1. AuPdSrSi2 (I-4m2), uniaxially strained by +2.4% along [110], zero transverse strain: DFT (PBEsol) lowest ω_opt(Γ) (< 0 if imaginary) 50.93 cm^-1
2. AlTi (P21/m): DFT (PBEsol) (remark: doubtful: it relaxed to a cell whose proportions differ from the given one's by over 8%) enthalpy of formation -0.37 eV per atom [measured: AlTi (P4/mmm): formation enthalpy -0.377 eV per atom]
3. ordered Cs0.2K0.2Na0.6H (Cm): r2SCAN meta-GGA average electronic part of the relative permittivity 2.809, isotropically averaged refractive index n(λ → ∞) 1.676
4. Fr6H2BrCl3 (Cm), ε_biax = +3% in the (100) plane: r2SCAN meta-GGA volume per atom 44.2 Å3/atom
5. Ti2PtRhCu2Al2 (P-4m2): DFT (PBEsol) elastic stiffness constant C44 86.49 GPa, Poisson's ratio ν_H in the Hill approximation 0.380, polycrystalline longitudinal sound velocity 5.305 km s⁻¹, transverse sound velocity v_t of the polycrystalline aggregate 2.336 km s⁻¹, Debye temperature from elastic constants 326.7 K
6. ordered Sn0.5Ge0.25Si0.25 (P3m1), ε_biax = +1.5% in the (11-20) plane: PET-OMAD-S (machine-learned potential) volume per atom 28.0 Å3/atom
7. RhRb3H6 (Fm-3m), uniaxially strained by -2.4% along [110], zero transverse strain: HISS+SOC calculated smallest direct gap 5.181 eV
8. GaIrSrBa (R3m): HSE06 hybrid DFT volume per atom 35.1 Å3/atom
9. HfGe3O8 (Cmmm): DFT (PBEsol) (remark: without LO-TO splitting) top zone-centre optical mode 825 cm^-1
10. YLa3S8 (P1): DFT (PBEsol) enthalpy of formation -1.85 eV per atom
11. IrCoLuGe2 (I-4m2): HISS electronic density of states near the Fermi level (within about 0.2 eV) 0.198 states/eV per atom
12. ZrPtGa (P63/mmc), -0.75% uniaxial strain along [11-20]: DFT (PBEsol) (remark: without LO-TO splitting) top zone-centre optical mode 256 cm^-1